First-principles data

At the r2SCANh level, ScSbS3 (space group Pna21) shows a theoretical bandgap energy of 2.18 eV.
According to HSE06, monoclinic IrSiSe (space group P2_1/c, #14) has a theoretical bandgap energy of 1.61 eV.
According to HSE06, orthorhombic Ba3GeTe5 (space group Pnma, #62) has a theoretical bandgap energy of 1.29 eV.
According to r²SCAN, monoclinic AgCaI3 (space group C2/m, #12) has a theoretical bandgap energy of 3.19 eV.
At the r2SCAN+rVV10 level, tetragonal Sn5SrBa4O15 (space group P4/mmm, #123) shows a theoretical bandgap energy of 1.73 eV.
According to HSE06, monoclinic NOF6B (space group C2, #5) has a theoretical bandgap energy of 4.00 eV.
Experimentally, FeCuO2 (delafossite, R-3m) has a band gap of 1.5 eV. According to r2SCAN+U, hexagonal FeCuO2 has a theoretical bandgap energy of 1.04 eV.
At the r²SCAN level, tetragonal Pb3TlCa4 (space group I4/mmm, #139) shows a theoretical bandgap energy of 0.00 eV.
According to DD-r2SCANH with spin-orbit coupling, triclinic Mg2Ga2C5N10 (space group P-1, #2) has a theoretical bandgap energy of 5.52 eV.
At the HSE06 level, monoclinic RuAsSe (space group P2_1/c, #14) shows a theoretical bandgap energy of 1.24 eV.
At the G0W0 with spin-orbit coupling level, tetragonal SnBaTl2Te4 (space group I-42m, #121) shows a theoretical bandgap energy of 1.04 eV.
In experiments on In2SrO4 (tunnel structure, Pnma), the band gap is 3.6 eV. According to HSE06, cubic In2SrO4 (space group Fd-3m, #227) has a theoretical bandgap energy of 3.33 eV.
According to HSE06, orthorhombic ordered RbBr0.5Cl2.5 (space group Pmc2_1, #26) has a theoretical bandgap energy of 3.71 eV.
According to DD-r2SCANH with spin-orbit coupling, Zr(CN2)2 (space group Pbcn) has a theoretical bandgap energy of 4.43 eV.
According to HSE06, orthorhombic AlSbTe (space group Pnma, #62) has a theoretical bandgap energy of 1.41 eV.
According to r2SCAN+rVV10, monoclinic Pd5As2Se8 (space group C2/c, #15) has a theoretical bandgap energy of 0.10 eV.
As measured, BN (F-43m) has a band gap of 6.0 eV (cubic). At the DD-r2SCANH level, c-BN shows a theoretical bandgap energy of 6.70 eV.
Experimentally, Fe3Al2Si3 (P-1) has a band gap of 0.18 eV (polycrystal, Arrhenius plot of resistivity). According to HSE06, Fe3Al2Si3 (space group P-1) has a theoretical bandgap energy of 1.00 eV.
As measured, WTe2 (1T') has a band gap of 0.06 eV (monolayer, film, epitaxial, approximate, spin-orbit gap, STS and ARPES). According to r2SCAN+rVV10, orthorhombic WTe2 (space group Pnma, #62) has a theoretical bandgap energy of 0.00 eV.
At the HSEsol level, monoclinic V2Be3O8 (space group C2, #5) shows a theoretical bandgap energy of 4.67 eV.
At the HSE06 level, monoclinic HgCu2SiTeS3 (space group Cm, #8) shows a theoretical bandgap energy of 1.21 eV.
At the HSE06 level, monoclinic Sn4Lu2O7 (space group P2_1, #4) shows a theoretical bandgap energy of 2.59 eV.
Experiment gives HfS2 (P-3m1) a band gap of 1.7 eV. According to QSGW, CdI2-type HfS2 has a theoretical bandgap energy of 2.16 eV.
As measured, ZnAs2 (P21/c) has a band gap of 0.92 eV. According to r2SCAN+rVV10, tetragonal ZnAs2 (space group P4_12_12, #92) has a theoretical bandgap energy of 1.29 eV.